Simulation summary

cubic perovskite AgMgF3, on the lattice of NaMgF3
functional: r²SCAN
theoretical smallest direct gap: 3.215 eV

Mg3Cd5 (space group P3m1), -3% uniaxial strain along [1-100]
functional: GGA-PBEsol
uniaxial stress, positive in tension: -1.183 GPa

LiLuCr2O6 (space group Pmn2_1)
functional: r²SCAN
magnetic moment: 0.4 μB per atom

Sr2TiRuO6 (space group I4/m)
functional: GGA-PBE
density: 5.673 g/cm³
mean distance to the nearest neighbour: 2.111 Å
lattice constant a: 5.573 Å
lattice constant c: 7.921 Å
mean distance from the Ti site to its 6 nearest neighbours: 1.968 Å

bismuth oxyselenide (space group I4/mmm)
functional: HSE
theoretical smallest direct gap: 2.005 eV

Fe3NiSi (space group P213), +3.6% biaxial strain in the (001) plane, other dimensions held
functional: GGA-PBEsol
mean distance to the nearest neighbour: 2.406 Å
shortest distance from Fe to its first shell of neighbours: 2.455 Å
longest distance from Fe to its first shell of neighbours: 2.684 Å

silver chromite (space group C2/m), on the lattice of NaCrO2
functional: rSCAN
magnetic moment: 0.0 μB per atom

Rb2BrI (space group P4/mmm)
functional: GGA-PBEsol
lowest optical phonon at the zone centre (negative if imaginary): 25.91 cm⁻¹
mean electronic relative permittivity: 2.719

rock-salt NaF (space group Fm-3m), -2% biaxial strain in the (001) plane
functional: MACE-MPA-0 (machine-learned potential)
volume: 13 Å³ per atom
measured: unstrained NaF (Fm-3m): volume 12.44 Å³/atom (303 K, diffraction)

Sn2HfRuO6 (space group I4/m)
functional: GGA-PBEsol
density: 8.092 g/cm³
mean distance to the nearest neighbour: 2.097 Å
lattice constant a: 5.585 Å
lattice constant c: 8.065 Å
mean distance from the Sn site to its 12 nearest neighbours: 2.823 Å

Cd3Zn2S3Se2 (space group Cm)
functional: Stillinger-Weber (force field)
bulk modulus: 64 GPa

ZrWO5 (space group I4mm)
functional: DFT-LDA
volume: 19 Å³ per atom